Calculated properties

compound; space group; case; theory; calculated band gap [eV]; measured
B3 AlAs; -; +0.5% uniaxial strain along [111]; DFT (PBEsol); 1.32; unstrained AlAs (F-43m): band gap = 2.16 eV
sphalerite-type CdSe; -; +1.6% biaxial strain in the (001) plane; HSE06@PBE; 1.27; unstrained CdSe (sphalerite, F-43m): band gap = 1.7 eV (300 K, direct)
zinc-blende CdS; F-43m; at 2 GPa; GW (G0W0@PBEsol); 1.98; CdS (sphalerite, F-43m) at ambient pressure: band gap = 2.4 eV
PtS; P42/mmc; +0.5% uniaxial strain along [001]; DFT (PBEsol); 0.49; unstrained PtS (P42/mmc): band gap = 0.64 eV (thermal gap)
tetragonal B2NAs; #115; +2% biaxial strain in the (001) plane, other dimensions held; DFT-LDA; 0.00; -
rhombohedral ordered Sc0.5In0.5N; #166; +2.4% biaxial strain in the (10-10) plane, other dimensions held; PW91; 1.73; -
B2 RuAl; Pm-3m; at 5 GPa; r2SCAN meta-GGA; 0.00; RuAl (Pm-3m) at ambient pressure: band gap = 0 eV (metallic, no gap)
tetragonal ordered Ga0.25Al0.75N; #121; -4.5% biaxial strain in the (100) plane, other dimensions held; DFT (PBEsol); 3.18; Ga0.25Al0.75N (alloy, wurtzite, P63mc): band gap = 5.25 eV (film, 300 K, deep-UV photoluminescence)